First-principles data

PET-OMAD-S (machine-learned potential) gives GaAl2N2P (P21) a ΔH_f of -0.8 eV/atom. DFT (LDA) gives CoAuSn2 (P-3m1) a V/N of 19 Å3/atom. r²SCAN+D3(BJ)-ATM gives RbHS (P21/m) (-0.75% equibiaxial strain in (010)) a strain energy E_s of 0.206 meV/atom and an average in-plane stress (σ_xx + σ_yy)/2 (tensile > 0) of -0.177 GPa. rVV10 predicts that NbF4 (I4/mmm) has a V/N of 13 Å3/atom. hybrid DFT (HSE06) gives ordered Mg0.125Cd0.875S0.125Se0.875 (P3m1) a cell parameter a of 4.310 Å, a unit-cell parameter c of 28.07 Å, a mass per unit volume of 5.133 g cm⁻³, an average distance from each atom to its closest neighbor of 2.622 Å, a min. Se–1NN distance of 2.584 Å and a maximum distance from Se to its first-shell neighbors of 2.668 Å. HSE12s predicts that H6O2ICl (R3m) has a calculated band gap of 5.7 eV. vdW-DF2 gives Pt2IrCu3 (P4/mmm) an average DOS within approximately ±0.2 eV of the Fermi level of 1.171 states/eV per atom. hybrid DFT (HSE06) gives MoPt5 (P-62m) a ΔH_f of -0.2 eV/atom. Experimentally, Mg3V2O8 (Cmce) has a = 6.061, b = 11.44, c = 8.312 Å (powder XRD, on the paper's own axes) and a density of 3.473 g/cm³ (orthorhombic, calculated from unit cell, X-ray). DFT (r2SCAN) gives Mg3V2O8 (Cmce) a cell parameter a of 6.032 Å, a b-axis lattice constant of 11.44 Å, a unit-cell parameter c of 8.290 Å, a mass per unit volume of 3.516 g cm⁻³, an average distance from each atom to its closest neighbor of 1.788 Å and a min. Mg–1NN distance of 2.019 Å. OFR2 predicts that PdCu2Al3 (P4/mmm) has a V/N of 13 Å3/atom. PBE0-1/3 gives KBr2 (C2/m) a calculated band gap of 4.8 eV. hybrid DFT (HSE06) gives HfTaPtSe6 (P3m1) a calculated band gap of 0.0 eV.